formula; space group; system; method; remark; result; expt.
InAu2Sb; P4/mmm; -; DFT (r2SCAN); -; "lattice constant a 4.011 Å; lattice constant c 5.723 Å; density 11.37 g/cm³; mean distance to the nearest neighbour 2.836 Å; shortest distance from Au to its first shell of neighbours 2.836 Å; longest distance from Au to its first shell of neighbours 2.861 Å"; -
C4H11NO2Te; Pmn21; at 1.5 GPa; r2SCAN+D3(BJ); -; "lattice constant a 8.066 Å; lattice constant b 6.776 Å; lattice constant c 5.645 Å; density 2.506 g/cm³; mean distance to the nearest neighbour 1.215 Å; shortest distance from H to its first shell of neighbours 1.027 Å"; -
Zn6Fe; Fm-3m; -; DFT-PBEsol; -; "lattice constant a 7.327 Å; density 7.566 g/cm³; mean distance to the nearest neighbour 2.591 Å; shortest distance from Zn to its first shell of neighbours 2.591 Å; longest distance from Zn to its first shell of neighbours 2.591 Å"; -
Sn3SiS4Se4; P2/m; +0.75% biaxial strain in the (100) plane; HSE06+D3; -; "lattice constant a 6.287 Å; lattice constant b 3.676 Å; lattice constant c 12.65 Å; density 4.704 g/cm³; mean distance to the nearest neighbour 2.513 Å; shortest distance from S to its first shell of neighbours 2.309 Å"; -
Ta2Nb2C5; Cm; +2.4% biaxial strain in the (001) plane; DFT (r2SCAN); -; "lattice constant a 10.22 Å; lattice constant b 4.486 Å; lattice constant c 7.076 Å; density 8.950 g/cm³; mean distance to the nearest neighbour 2.153 Å; shortest distance from C to its first shell of neighbours 2.131 Å"; -
Cu4ZnCdAl2Te8; Amm2; -1% biaxial strain in the (001) plane; DFT (r2SCAN); -; "lattice constant a 8.447 Å; lattice constant b 8.432 Å; lattice constant c 12.40 Å; density 5.665 g/cm³; mean distance to the nearest neighbour 2.591 Å; shortest distance from Cd to its first shell of neighbours 2.786 Å"; -
CdMgGe2O4; Pmm2; -; hybrid DFT (HSE06); -; "lattice constant a 3.232 Å; lattice constant b 7.994 Å; lattice constant c 4.620 Å; density 4.813 g/cm³; mean distance to the nearest neighbour 1.961 Å"; -
Al4NiCoRu2; P4/mmm; -; DFT (r2SCAN); -; "lattice constant a 4.164 Å; lattice constant c 5.753 Å; density 7.119 g/cm³; mean distance to the nearest neighbour 2.526 Å"; -
BiTeS; C2/m; -; DFT-PBEsol; -; "lattice constant a 14.83 Å; lattice constant b 4.266 Å; lattice constant c 5.642 Å; density 6.872 g/cm³; mean distance to the nearest neighbour 2.749 Å; β of the conventional cell 93.60 °"; -
NOF; P212121; -; rVV10; doubtful; "lattice constant a 3.854 Å; lattice constant b 3.987 Å; lattice constant c 10.55 Å"; -
ZnCu2SiTe2Se2; Fmm2; at 8 gigapascals; DFT (r2SCAN); -; "lattice constant a 7.967 Å; lattice constant b 7.811 Å; lattice constant c 11.08 Å; density 6.106 g/cm³; mean distance to the nearest neighbour 2.358 Å; mean distance from the Te site to its 4 nearest neighbours 2.484 Å"; -
ZnN6; P21/c; -; rev-vdW-DF2; -; "lattice constant a 3.458 Å; lattice constant b 16.27 Å; lattice constant c 7.378 Å; density 2.564 g/cm³; mean distance to the nearest neighbour 1.290 Å; β of the conventional cell 111.2 °"; a = 3.459, b = 16.261 Å (experimental cell quoted from ICSD 430428, on the paper's own axes)
GeF4; C2/c; -; r2SCAN+D3(BJ); doubtful; "lattice constant a 8.943 Å; lattice constant b 4.270 Å; lattice constant c 8.189 Å"; -
VNaCs2I6; P-3m1; -; DFT (r2SCAN); -; "lattice constant a 8.227 Å; lattice constant c 7.368 Å; density 4.234 g/cm³; mean distance to the nearest neighbour 3.085 Å; shortest distance from Na to its first shell of neighbours 3.105 Å; longest distance from Na to its first shell of neighbours 3.105 Å"; -
NiZrSi3; Cmmm; -; DFT (r2SCAN); -; "lattice constant a 3.891 Å; lattice constant b 20.22 Å; lattice constant c 3.800 Å; density 5.203 g/cm³; mean distance to the nearest neighbour 2.330 Å"; -
Hg4MgS5; P3m1; [1-100] axis strained uniaxially by -3%; DFT (r2SCAN); -; "lattice constant a 4.089 Å; lattice constant c 34.09 Å; density 6.494 g/cm³; mean distance to the nearest neighbour 2.530 Å; shortest distance from Mg to its first shell of neighbours 2.442 Å; longest distance from Mg to its first shell of neighbours 2.496 Å"; -
HgIn2Te2; P21/m; -; DFT-PBEsol; -; "lattice constant a 6.117 Å; lattice constant b 4.241 Å; lattice constant c 11.43 Å; density 7.709 g/cm³; mean distance to the nearest neighbour 2.959 Å; β of the conventional cell 95.32 °"; -
C14H4S12; P21; [100] axis strained uniaxially by -1.6%; HSE06+D3; -; "lattice constant a 6.381 Å; lattice constant b 18.23 Å; lattice constant c 9.045 Å; density 1.859 g/cm³; mean distance to the nearest neighbour 1.432 Å; shortest distance from S to its first shell of neighbours 1.732 Å"; -
Mo4W3; Fmm2; [001] axis strained uniaxially by +1.6%; DFT (r2SCAN); -; "lattice constant a 3.150 Å; lattice constant b 4.452 Å; lattice constant c 31.79 Å; density 13.94 g/cm³; mean distance to the nearest neighbour 2.727 Å; shortest distance from W to its first shell of neighbours 2.727 Å"; -
Ni2MnRhSe8; C2/m; -; r2SCAN+rVV10; not the ground state; "lattice constant a 12.47 Å; lattice constant b 7.169 Å; lattice constant c 5.142 Å; density 6.554 g/cm³; mean distance to the nearest neighbour 2.406 Å; β of the conventional cell 90.21 °"; -
CdPb3SSe3; Amm2; Pm order; DFT (r2SCAN); -; "lattice constant a 4.217 Å; lattice constant b 12.27 Å; lattice constant c 8.472 Å; density 7.601 g/cm³; mean distance to the nearest neighbour 2.854 Å"; -
CoPt3GeSi3; Pm; -; DFT (r2SCAN); -; "lattice constant a 5.420 Å; lattice constant b 3.560 Å; lattice constant c 6.010 Å; density 11.47 g/cm³; mean distance to the nearest neighbour 2.362 Å; β of the conventional cell 90.10 °"; -
C2H5NO2; P1; at 4 GPa; rVV10; -; "lattice constant a 3.647 Å; lattice constant b 4.380 Å; lattice constant c 4.781 Å; density 1.815 g/cm³; mean distance to the nearest neighbour 1.131 Å"; -
Sn4Ni6Pd; P3m1; -; DFT-PBEsol; -; "lattice constant a 4.252 Å; lattice constant c 10.39 Å; density 9.526 g/cm³; mean distance to the nearest neighbour 2.502 Å"; -
Pb5S2SeTe2; I4mm; at 6 gigapascals; hybrid DFT (HSE06); -; "lattice constant a 4.273 Å; lattice constant c 30.17 Å; density 8.649 g/cm³; mean distance to the nearest neighbour 2.936 Å; shortest distance from Pb to its first shell of neighbours 2.866 Å; longest distance from Pb to its first shell of neighbours 3.160 Å"; -
Pd20AgAu3; I4/mmm; +1.6% uniaxial strain along [110]; DFT (r2SCAN); -; "lattice constant a 5.586 Å; lattice constant c 23.63 Å; density 12.74 g/cm³; mean distance to the nearest neighbour 2.749 Å; shortest distance from Ag to its first shell of neighbours 2.793 Å; longest distance from Ag to its first shell of neighbours 2.864 Å"; -
TaBiBa2O6; C2/m; [100] axis strained uniaxially by -1%; DFT-PBEsol; -; "lattice constant a 10.29 Å; lattice constant b 6.020 Å; lattice constant c 6.078 Å; density 8.164 g/cm³; mean distance to the nearest neighbour 2.160 Å; shortest distance from O to its first shell of neighbours 1.992 Å"; -
Sn4LiKI10; I422; -; DFT (r2SCAN); -; "lattice constant a 8.845 Å; lattice constant c 15.84 Å; density 4.797 g/cm³; mean distance to the nearest neighbour 3.084 Å"; -
Cu5Fe3; P2/m; at 8 gigapascals; DFT-PBEsol; doubtful; "lattice constant a 5.030 Å; lattice constant b 3.436 Å; lattice constant c 5.045 Å; density 9.243 g/cm³; mean distance to the nearest neighbour 2.438 Å; shortest distance from Fe to its first shell of neighbours 2.405 Å"; -
Al6Au5Ag3; Amm2; at 10 gigapascals; DFT (r2SCAN); -; "lattice constant a 4.733 Å; lattice constant b 4.733 Å; lattice constant c 19.14 Å; density 11.39 g/cm³; mean distance to the nearest neighbour 2.619 Å; shortest distance from Al to its first shell of neighbours 2.564 Å"; -
FeRbO6I; P312; at 10 gigapascals; hybrid DFT (HSE06); doubtful: two programs disagree under PBEsol; "lattice constant a 4.914 Å; lattice constant c 5.788 Å"; -
K4Li2AlGaP4; I222; +0.75% biaxial strain in the (001) plane; hybrid DFT (HSE06); -; "lattice constant a 6.173 Å; lattice constant b 6.175 Å; lattice constant c 14.69 Å; density 2.319 g/cm³; mean distance to the nearest neighbour 2.748 Å; shortest distance from Ga to its first shell of neighbours 2.442 Å"; -